HSE03+SOC predicts that MoHf2N3 (Immm, orthorhombic) has a density of states within about 0.2 eV of the Fermi energy of 0.296 states/eV per atom.
DFT (LDA) gives B19 AuTi a density of states within about 0.2 eV of the Fermi energy of 1.214 states/eV per atom, an average Fermi velocity of 2.644 10⁵ m/s, a degree of spin polarisation around EF of 2.00 % and a largest local magnetic moment (spin contribution) of 0.364 μ_B. In the lab, AuTi (Pmma) shows an ordered moment of 0.15 μB (orthorhombic Pmma, for Ti, neutron diffraction).
DFT (PBEsol) gives ordered Hf0.5Ti0.5Au (P4mm, tetragonal) (-0.75% biaxial strain in the (001) plane) a density of states within about 0.2 eV of the Fermi energy of 0.514 states/eV per atom, an average Fermi velocity of 4.411 10⁵ m/s, an energy relative to the unstrained structure of 1.161 meV atom⁻¹ and an average in-plane stress (tensile positive) of -1.498 GPa.
DFT (PBEsol) predicts that FeBaO3 (Pm-3m, cubic) (-2.25% biaxial strain in the (001) plane) has a density of states within about 0.2 eV of the Fermi energy of 0.227 states/eV per atom, a degree of spin polarisation around EF of -25.61 %, a largest local magnetic moment (spin contribution) of 2.700 μ_B, an energy relative to the unstrained structure of 11.94 meV atom⁻¹ and an average in-plane stress (tensile positive) of -7.544 GPa.
hybrid DFT (HSE06) gives Ga3Cu2La (P6/mmm, hexagonal) a density of states within about 0.2 eV of the Fermi energy of 0.248 states/eV per atom.
BEEF-vdW predicts that PdTe5 (P2/m, monoclinic) (+1.8% shear strain between [100] and [010]) has a density of states within about 0.2 eV of the Fermi energy of 0.445 states/eV per atom, an energy relative to the unstrained structure of 0.532 meV atom⁻¹ and a shear stress τ of 0.319 GPa.
SOGGA predicts that AlAgZr (P-6m2, hexagonal) (+1.5% uniaxial strain along [0001], other dimensions held) has a density of states within about 0.2 eV of the Fermi energy of 0.681 states/eV per atom, an average Fermi velocity of 3.662 10⁵ m/s, an energy relative to the unstrained structure of 1.348 meV atom⁻¹ and an axial stress under uniaxial loading (tensile positive) of 2.029 GPa.
TPSS predicts that Ru3Nb (Pmm2, orthorhombic) (on the lattice of MoRu3) has a density of states within about 0.2 eV of the Fermi energy of 1.096 states/eV per atom and an average Fermi velocity of 3.656 10⁵ m/s.
rev-vdW-DF2 predicts that PtTe (R-3m, rhombohedral) (-2.4% uniaxial strain along [1-100]) has a density of states within about 0.2 eV of the Fermi energy of 0.515 states/eV per atom, an average Fermi velocity of 7.177 10⁵ m/s, an energy relative to the unstrained structure of 3.408 meV atom⁻¹ and an axial stress under uniaxial loading (tensile positive) of -1.959 GPa.
rMGGAC gives MnP-type CoP a density of states within about 0.2 eV of the Fermi energy of 0.493 states/eV per atom.
r2SCAN+SOC predicts that Hf6NiGe2 (P-62m) (-1% uniaxial strain along [0001]) has a density of states within about 0.2 eV of the Fermi energy of 0.759 states/eV per atom, an energy relative to the unstrained structure of 0.617 meV atom⁻¹ and an axial stress under uniaxial loading (tensile positive) of -0.980 GPa.
WC gives AlNiGe (F-43m, cubic) a density of states within about 0.2 eV of the Fermi energy of 0.343 states/eV per atom and an average Fermi velocity of 8.912 10⁵ m/s.
vdW-DF-cx gives VTiP (Pmmn, orthorhombic) a density of states within about 0.2 eV of the Fermi energy of 0.630 states/eV per atom.
DFT (r2SCAN) gives ZrV5Sn2 (P-4m2) a density of states within about 0.2 eV of the Fermi energy of 1.014 states/eV per atom.
hybrid DFT (HSE06) gives CuPdMnGe2 (I-4m2, tetragonal) a density of states within about 0.2 eV of the Fermi energy of 0.274 states/eV per atom, a degree of spin polarisation around EF of 8.65 %, a second-order elastic constant C11 of 76.19 GPa, a second-order elastic constant C12 of 114.6 GPa, a second-order elastic constant C13 of 96.12 GPa and a second-order elastic constant C33 of 181.4 GPa.
AM05+SOC predicts that Sn3Co2 (P-3m1, trigonal) (on the lattice of Co2In3) has a density of states within about 0.2 eV of the Fermi energy of 0.549 states/eV per atom.